Computed values

the Cu-In-Sn compound Cu6InSn [Pmm2] was studied in PBE (remark: doubtful), where its cell length c equals 5.111 Å.
Within r2SCAN+rVV10, W2Mo2S3Te5 [Pm] ((001)-plane biaxial strain: -3.6%) is found to have a calculated smallest direct gap of 0.631 eV.
Within PBE, β-Ag8SnSe6 ((001)-plane biaxial strain: +3%) is found to have an energy difference ΔE with respect to the unstrained lattice of 5.165 meV/atom and an average in-plane normal stress (+ tensile, − compressive) of 1.170 GPa.
Within PBE, zinc-blende ZnS [F-43m] ((001)-plane biaxial strain: +1%) is found to have a wavenumber of the lowest-lying optical phonon at the Brillouin zone centre (negative if imaginary) of 257.7 1/cm.
Within PBEsol, zinc-blende ScN [F-43m] (remark: without LO-TO splitting) is found to have a maximum zone-center phonon frequency (no LO-TO splitting) of 502 1/cm. Experimentally, ScN (Fm-3m) has a highest zone-centre phonon of 340.7 cm⁻¹ (film, spectroscopic ellipsometry).
Ti4Ta4CN7 [Amm2] was studied in MACE-MPA-0 (machine-learned potential), where its bulk elastic modulus equals 271 GPa.
Within PBE, CsCl-type cobalt monosilicide is found to have a density of states within about 0.2 eV of the Fermi energy of 0.860 states/eV per atom, a degree of spin polarisation around E_F of -56.61 %, a largest local magnetic moment (spin contribution) of 0.557 μB and a relative energy vs. the P213 polymorph of 202.3 meV/atom.
WS2 (tungsten disulfide) [P63/mmc] ((0001)-plane biaxial strain: +3%) was studied in PBE+D3(BJ), where its unit-cell parameter a equals 3.249 Å, its cell length c equals 12.03 Å, its theoretical density equals 7.490 g/cc, its mean nearest-neighbor separation equals 2.428 Å, its min. S–1NN distance equals 2.428 Å and its longest center-to-vertex distance in the S coordination polyhedron equals 2.428 Å. Measurements on unstrained WS2 (hexagonal, P63/mmc) find a = 3.155, c = 12.35 Å. Measurements on unstrained WS2 (tungstenite, hexagonal, P63/mmc) find a density of 7.5 g/cm³ (283 K).
Within SCAN, Te (tellurium) [C2/m] (remark: doubtful: the k-mesh, or the interpolation on it, may be too coarse) is found to have a density of states within about 0.2 eV of the Fermi energy of 0.422 states/eV per atom and an avg. Fermi velocity v_F of 7.562 10⁵ m/s.
Within PBE+D3(BJ), V2Mo2S5Se3 [P3m1] is found to have an average volume per atom of 17.9 Å³/atom.
Within MACE-MPA-0 (machine-learned potential), calcium hafnium cadmium antimonide (CaHfCd4Sb4) [P2/m] (remark: doubtful: it relaxed to a cell whose proportions differ from the given one's by over 8%) is found to have an isotropic shear modulus μ (Hill approximation) of 7.88 GPa and a Young's modulus (Voigt–Reuss–Hill average) of 22.35 GPa.
Within MACE-MPA-0 (machine-learned potential), ordered NiIn0.5Al1.5 [Fmm2] (remark: without LO-TO splitting) is found to have a maximum zone-center phonon frequency (no LO-TO splitting) of 298 1/cm.
Within PBE, strontium barium fluoride (SrBa2F6) [P-3m1] is found to have an electron band mass of 0.49 m0.
potassium sodium nickel fluoride (KNaNiF4) [Fmm2] ((001)-plane biaxial strain: -1.5%) was studied in PBE, where its electron band mass equals 7.50 m0.
Within rev-vdW-DF2, SbBN2 [P-6m2] is found to have an E_form of 1.69 eV atom⁻¹.
ordered Cs0.75Rb0.25Cl [Cmmm] ((001)-plane biaxial strain: +2%) was studied in PBE, where its average volume per atom equals 37.2 Å³/atom.
CaGeCl4 [P4/nmm] was studied in revTPSS, where its calculated electronic band gap equals 3.21 eV.
Within PBEsol, rhombohedral bismuth ferrite [R3c] (pressure: 2.5 GPa) is found to have a calculated smallest direct gap of 1.129 eV.
Within RPBE, molybdenum cobalt nickel phosphide (Mo2CoNiP2) [P-62m] (pressure: 3 GPa) is found to have a calculated electronic band gap of 0.00 eV.
Within PBE, magnesium nickel phosphide (Mg2Ni3P) [R-3m] (ε_[0001] = +1.5%, uniaxial) is found to have a density of states within about 0.2 eV of the Fermi energy of 0.523 states/eV per atom, an energy difference ΔE with respect to the unstrained lattice of 1.983 meV/atom and a σ (uniaxial, tension positive) of 3.377 GPa.
GaAlNAs [Pmm2] was studied in AM05 (remark: doubtful), where its density of states within about 0.2 eV of the Fermi energy equals 0.129 states/eV per atom.
B2 HfRu was studied in SCAN, where its bulk elastic modulus equals 217 GPa.
Within MACE-MPA-0 (machine-learned potential), CuO [P42/mmc] is found to have a bulk elastic modulus of 132 GPa.
Cd3CTe [Pmmm] was studied in PBEsol+SOC, where its calculated electronic band gap equals 0.00 eV.
Within SevenNet-l3i5 (machine-learned potential), LaNiAl2 [Cmmm] is found to have a wavenumber of the lowest-lying optical phonon at the Brillouin zone centre (negative if imaginary) of 63.29 1/cm.
GeMnO3 [R-3] was studied in HSE06, where its calculated electronic band gap equals 1.04 eV.
GaAlPAs [P3m1] (-0.5% biaxial strain in the (0001) plane) was studied in PET-OMat-S (machine-learned potential), where its energy difference ΔE with respect to the unstrained lattice equals 0.586 meV/atom and its average in-plane normal stress (+ tensile, − compressive) equals -0.853 GPa.
Within LAK, cubic barium titanate ((001)-plane biaxial strain: +3%) is found to have a calculated electronic band gap of 2.05 eV. Experiment gives unstrained BaTiO3 (Pm-3m) a band gap of 3.41 eV (thermal gap from high-temperature equilibrium conductivity (above 600 C), conductivity minimum vs PO2).
the Au-Cu compound AuCu2 [Fd-3m] was studied in PBEsol, where its wavenumber of the lowest-lying optical phonon at the Brillouin zone centre (negative if imaginary) equals 57.24 1/cm.
Within PBE, platinum nickel silicide (Pt3NiSi4) [Pmc21] is found to have a longest center-to-vertex distance in the Ni coordination polyhedron of 2.882 Å.
Within MS2, chalcopyrite magnesium silicon arsenide is found to have an average volume per atom of 23.4 Å³/atom.
CeOS [F-43m] was studied in SevenNet-0 (machine-learned potential) (remark: without LO-TO splitting), where its maximum zone-center phonon frequency (no LO-TO splitting) equals 294 1/cm.